Sn2As2Se5 [P-3m1], S substituting for Se (next to 3 As), 1 in 20; r2SCAN+rVV10; a 3.954 Å; doped-site bond distance d_avg, averaged over the 3 nearest neighbours 2.511 Å
ordered W0.5Mo4.5Ge3 [C2]; DFT-r2SCAN; a 11.03 Å; unit cell dimension b 9.837 Å; lattice constant c 4.977 Å
AgHg2GaSe4 [I-42m]; DFT-r2SCAN; a 6.096 Å; lattice constant c 11.72 Å; crystallographic density Dx 6.823 g/cc; average nearest-neighbor distance 2.518 Å; mean interatomic distance between selenium and its 4 nearest neighbouring atoms 2.610 Å
ordered Ga0.4Al0.6N [Imm2], point defect Cd_Al (site 2 of 2), 1 out of 15; DFT-r2SCAN; a 3.152 Å; unit cell dimension b 15.77 Å; lattice constant c 4.421 Å; doped-site bond distance d_avg, averaged over the 4 nearest neighbours 2.162 Å; per-atom volume change ΔV/V0 1.792 %
Y3SbO6 [R-3]; DFT-r2SCAN; a 9.630 Å; lattice constant c 11.34 Å; crystallographic density Dx 5.300 g/cc; average nearest-neighbor distance 2.247 Å; mean interatomic distance between antimony and its 6 nearest neighbouring atoms 2.289 Å
TiNiGe [P4/nmm]; DFT-r2SCAN; a 3.665 Å; lattice constant c 6.221 Å
CdHgZn3Te5 [Cm]; DFT-HSE06; a 23.16 Å; unit cell dimension b 4.453 Å; lattice constant c 6.327 Å; crystallographic density Dx 6.069 g/cc; average nearest-neighbor distance 2.697 Å; angle between the a and c axes of the conventional cell 105.9 degrees
L10 CoNi [P4/mmm]; DFT-PBEsol; a 2.422 Å; lattice constant c 3.536 Å
VSb2Se4 [P-1], Mo substituting for V (site 1 of 2), 1 in 4; rVV10; a 3.991 Å; unit cell dimension b 6.888 Å; lattice constant c 14.29 Å; doped-site bond distance d_avg, averaged over the 6 nearest neighbours 2.644 Å; per-atom volume change ΔV/V0 -0.495 %
CaIn2O4 [Cmcm], P substituting for O (next to 2 Ca and 3 In), 1 in 16; DFT-r2SCAN; a 3.267 Å; unit cell dimension b 10.76 Å; lattice constant c 10.61 Å; doped-site bond distance d_avg, averaged over the 5 nearest neighbours 2.564 Å; per-atom volume change ΔV/V0 5.410 %
alpha-SnO [P4/nmm], Tl substituting for Sn, 5% Tl; r2SCAN+rVV10; a 3.785 Å; lattice constant c 4.780 Å; doped-site bond distance d_avg, averaged over the 4 nearest neighbours 2.562 Å; per-atom volume change ΔV/V0 -0.055 %
Mo2FeB2 [P4/mbm]; DFT-r2SCAN; a 5.768 Å; lattice constant c 3.140 Å; vs expt.: a = 5.807, c = 3.142 Å (powder)
ScFe6Ga6 [C2/m], Hg substituting for Ga (site 2 of 3), 1 in 12; DFT-r2SCAN; a 9.905 Å; unit cell dimension b 8.591 Å; lattice constant c 4.977 Å; doped-site bond distance d_avg, averaged over the 14 nearest neighbours 2.883 Å; per-atom volume change ΔV/V0 1.875 %
ordered W0.5Mo0.5Ru2Ir [Amm2]; DFT-r2SCAN; a 4.356 Å; unit cell dimension b 5.463 Å; lattice constant c 9.492 Å
Eu3Bi2S4F4 [I4/mmm]; rVV10; a 4.098 Å; lattice constant c 32.32 Å; crystallographic density Dx 6.595 g/cc; average nearest-neighbor distance 2.603 Å; average interlayer distance d 16.16 Å; vs expt.: a = 4.077, c = 32.433 Å (tetragonal 3244-type, 300 K, powder XRD)
Ti4N3 [Cmmm]; DFT-r2SCAN; a 5.959 Å; unit cell dimension b 8.405 Å; lattice constant c 2.997 Å
Ti6FeIn2 [P-62m], Hf substituting for Ti (13-fold site), 1 in 18; DFT-r2SCAN; a 7.647 Å; lattice constant c 3.146 Å; doped-site bond distance d_avg, averaged over the 13 nearest neighbours 3.041 Å; per-atom volume change ΔV/V0 1.136 %
GaAl2P3 [Pmm2]; DFT-r2SCAN; a 3.865 Å; unit cell dimension b 11.60 Å; lattice constant c 5.460 Å
monoclinic wolframite-type CuWO4, point defect Y_W, 1 out of 4; DFT-r2SCAN (remark: not the ground state); a 4.669 Å; unit cell dimension b 5.408 Å; lattice constant c 5.258 Å; doped-site bond distance d_avg, averaged over the 6 nearest neighbours 2.274 Å; per-atom volume change ΔV/V0 1.071 %
Hf6Zr2N [Fm-3m], point defect Pb_Hf, 1 out of 24; DFT-r2SCAN; a 9.035 Å; average distance from the impurity site to its closest neighbour 2.835 Å; per-atom volume change ΔV/V0 0.815 %
LaRu2AlO6 [Pmn21], Hf substituting for La, 1 in 4; DFT-PBEsol; a 7.542 Å; unit cell dimension b 5.517 Å; lattice constant c 5.120 Å; doped-site bond distance d_avg, averaged over the 8 nearest neighbours 2.293 Å; per-atom volume change ΔV/V0 -1.147 %
Mg3Ta6O11 [P-3m1], point defect Se_O (next to 4 Ta), 1 out of 22; DFT-r2SCAN; a 6.144 Å; lattice constant c 7.504 Å; doped-site bond distance d_avg, averaged over the 4 nearest neighbours 2.458 Å; per-atom volume change ΔV/V0 2.991 %
BeCu2SiSe4 [I-42m]; DFT-r2SCAN; a 5.312 Å; lattice constant c 11.18 Å
In2Al2AsSb3 [Pm]; DFT-r2SCAN; a 7.209 Å; unit cell dimension b 4.389 Å; lattice constant c 7.655 Å